hexagonal molybdenum phosphide (-1% isotropic strain within the (10-10) plane) was studied in vdW-DF-cx, where its theoretical Eg equals 0.00 eV. When unstrained MoP (P-6m2) is measured, the band gap is 0 eV (a metal, no gap).
Within r2SCAN, MnO6Rb2Se2 in R-3m, No. 166 is found to have a total magnetic moment per atom of 0.00 Bohr magnetons per atom.
Within PBEsol+SOC, SiGe in P63/mmc (at 4.5 GPa) is found to have a DOS at EF of 0.329 states/eV per atom.
Within PET-OMAD-S (machine-learned potential), ordered Hf0.5Zr0.5O2 in P-4m2, No. 115 (+2.4% isotropic strain within the (001) plane) is found to have an energy difference ΔE with respect to the unstrained lattice of 21.13 meV atom⁻¹ and a mean in-plane normal stress in the tension-positive convention of 12.44 GPa.